Calculated properties

Crystal  Symmetry  Case  Theory  Remark  Result  experiment
Al<sub>2</sub>GaScN<sub>4</sub>  Pm  -  PBE  -  crystal density 3.925 g/cc; nearest-neighbor distance averaged over all atoms 1.933 Å; lattice parameter a 5.199 Å; cell length b 3.245 Å; unit-cell edge length c 5.635 Å; β angle of the conventional unit cell 90.16 deg  -
HfS<sub>2</sub>  Fm-3m  -  PBE  -  cell volume per atom 20 Å3/atom  -
InGaSb2  P3m1  -3.6% uniaxial strain along [11-20], other dimensions held  PBEsol  -  strain energy per atom 11.82 meV/atom; uniaxial stress (tension positive) -3.218 GPa  -
Mn<sub>2</sub>Ta Laves phase  -  biaxially strained by -1% in the (10-10) plane  PBEsol  -  cell volume per atom 13 Å3/atom  unstrained Mn2Ta (P63/mmc): volume 13.26 Å³/atom (diffraction)
NiTlCs<sub>2</sub>F<sub>6</sub>  Fm-3m  -  r²SCAN  -  magnetization M 0.1 μB/atom  -
VTa<sub>3</sub>O<sub>10</sub>  Amm2  -  r²SCAN  doubtful  hole effective mass (harmonic mean over directions) 4.143 m_0  -
NbLiF<sub>3</sub>  P6<sub>3</sub>/mmc  -  PBEsol  -  second-order elastic constant C<sub>33</sub> 138.0 GPa; second-order elastic constant C<sub>44</sub> 1.61 GPa  -
Ga3AlN4  Pmc21  +1.5% uniaxial strain along [100]  GFN1-xTB (tight binding)  -  cell volume per atom 13 Å3/atom  -